Calculated properties

Formula, Space group, Functional, Remark, Result, measured
Zr₂CSi, P6₃/mmc, HSE12, -, calculated band gap 0.0 eV, -
LaLuS₂F₂, C2/m, r²SCAN-L, -, electron band mass 0.49 m_e, -
Fr₂CsK₃I₆ (francium cesium potassium iodide), C2/m, r2SCAN, -, calculated minimum direct band gap 4.260 eV, -
PdP2O6, Pmna, r2SCAN, -, average volume per atom 14 Å³ per atom, volume 13.41 Å³/atom (diffraction)
intermetallic Sc₂Ru₃Pt, R3̄m, PBEsol, without LO-TO splitting, highest optical phonon frequency at Γ 304 cm-1, -
InGa₃BP₅, R3m, MACE-MPA-0 (machine-learned potential), -, minimum optical phonon frequency ω_min at the Γ point (imaginary modes negative) 47.06 cm-1, -
Mg₂CdZn₃Te₆ (magnesium cadmium zinc telluride), P3m1, HSE06, doubtful: it includes the strain energy of another functional's geometry, E_f -0.7 eV per atom, -
Ba₆ZrSe₅S₃, Fmm2, LDA, -, calculated minimum direct band gap 1.849 eV, -